{"compound": "wurtzite GaP", "method": "r²SCAN", "theoretical smallest direct gap [eV]": 1.808, "experiment": "GaP (P63mc): band gap 2.19 eV (nanostructure, film, 10 K, photoluminescence excitation)"}
{"compound": "α-cristobalite SiO2", "space_group": "P41212, no. 92", "system": "under biaxial strain of -0.75% in the (001) plane", "method": "HSE03", "theoretical smallest direct gap [eV]": 7.143, "experiment": "unstrained SiO2 (P42/mnm): optical gap 8.75 eV (single crystal, 290 K, optical absorption threshold)"}
{"compound": "InGa3P2As2", "space_group": "Pmm2", "system": "+1% biaxial strain in the (001) plane, other dimensions held", "method": "PBE0@PBE", "theoretical smallest direct gap [eV]": 1.966}
{"compound": "tetragonal Ba2CaSn3O9", "space_group": "P4/mmm, no. 123", "system": "lattice parameters set to Ba2CaTi3O9 values", "method": "DFT-LDA", "theoretical smallest direct gap [eV]": 2.436}
{"compound": "cubic KCl", "space_group": "Fm-3m, no. 225", "system": "lattice parameters set to RbCl values", "method": "GGA-PBE", "theoretical smallest direct gap [eV]": 4.602, "experiment": "unstrained KCl (NaCl type, Fm-3m): band gap 8.5 eV"}
{"compound": "rhombohedral GaAl3O6", "space_group": "R-3, no. 148", "method": "vdW-DF-cx", "theoretical smallest direct gap [eV]": 4.786, "experiment": "GaAl3O6 (alloy, R-3c): band gap 7.88 eV (film, XPS energy-loss onset)"}
{"compound": "rhombohedral Sn3HfO8", "space_group": "R-3, no. 148", "method": "HSE06@PBE", "theoretical smallest direct gap [eV]": 3.393}
{"compound": "galena (PbS)", "space_group": "Fm-3m, no. 225", "system": "uniaxial strain ε = +1.5% along [001]", "method": "GLLB-SC", "theoretical smallest direct gap [eV]": 1.007, "experiment": "unstrained PbS (rocksalt, Fm-3m): smallest direct gap 0.41 eV (300 K)"}
{"compound": "orthorhombic Ge2CO6", "space_group": "C222, no. 21", "method": "DFT-LDA", "theoretical smallest direct gap [eV]": 3.121}
{"compound": "rhombohedral Al2PSb", "space_group": "R3m, no. 160", "system": "under biaxial strain of -1.6% in the (11-20) plane", "method": "HSE06@PBE", "remark": "doubtful: the step to a band edge, which was taken from another method's bands, may not hold here", "theoretical smallest direct gap [eV]": 0.956}
{"compound": "HfZrSe4", "system": "2D sheet, uniaxial ΔL/L0 = +2.4% along the in-plane direction orthogonal to a shortest lattice vector", "method": "GGA-PBE", "theoretical smallest direct gap [eV]": 0.430}
{"compound": "rhombohedral SnSi4", "space_group": "R-3m, no. 166", "method": "revPBE", "theoretical smallest direct gap [eV]": 0.264}
{"compound": "tetragonal Yb2SnTiO6", "space_group": "P4/mmm, no. 123", "method": "r²SCAN", "remark": "4f levels left out", "theoretical smallest direct gap [eV]": 3.000}
{"compound": "trigonal BeZnSe2", "space_group": "P3m1, no. 156", "system": "sheared by +3% between the [0001] and [11-20] axes", "method": "GGA-PBEsol", "theoretical smallest direct gap [eV]": 1.984}
{"compound": "B1 KF", "system": "+1.5% strain along the [111] axis, no transverse cell relaxation", "method": "HSE06@PBE", "theoretical smallest direct gap [eV]": 8.325, "experiment": "unstrained KF (rocksalt, Fm-3m): band gap 10.7 eV"}
{"compound": "monoclinic In2GaAlP4", "space_group": "Cm, no. 8", "method": "HSE", "theoretical smallest direct gap [eV]": 2.095}
{"compound": "ZrTi3O8", "space_group": "P-4m2", "method": "revTPSS", "theoretical smallest direct gap [eV]": 2.308}
{"compound": "rhombohedral LuGa2AlO6", "space_group": "R3, no. 146", "method": "PBE0@PBE", "theoretical smallest direct gap [eV]": 5.981}
{"compound": "monoclinic MgCdZn4O6", "space_group": "P2/m, no. 10", "method": "r²SCAN", "theoretical smallest direct gap [eV]": 1.646}
{"compound": "trigonal ScAlN2", "space_group": "P3m1, no. 156", "system": "3 GPa", "method": "HSE", "theoretical smallest direct gap [eV]": 4.492}
{"compound": "brookite TiO2", "space_group": "Pbca, no. 61", "system": "under biaxial strain of -1.6% in the (010) plane", "method": "GGA-PBEsol", "theoretical smallest direct gap [eV]": 2.328, "experiment": "unstrained TiO2 (brookite, Pbca): band gap 3.2 eV (direct)"}
{"compound": "monoclinic SnGeSiN4", "space_group": "P21/m, no. 11", "system": "under biaxial strain of -1% in the (001) plane", "method": "HSE06@PBE", "theoretical smallest direct gap [eV]": 3.366}
{"compound": "Al4TeSeS2", "system": "2D sheet", "method": "HSE06@PBE", "theoretical smallest direct gap [eV]": 2.212}
{"compound": "monoclinic HfZrO4", "space_group": "P21/c, no. 14", "system": "under biaxial strain of +3% in the (001) plane", "method": "HSE06@PBE", "theoretical smallest direct gap [eV]": 5.460}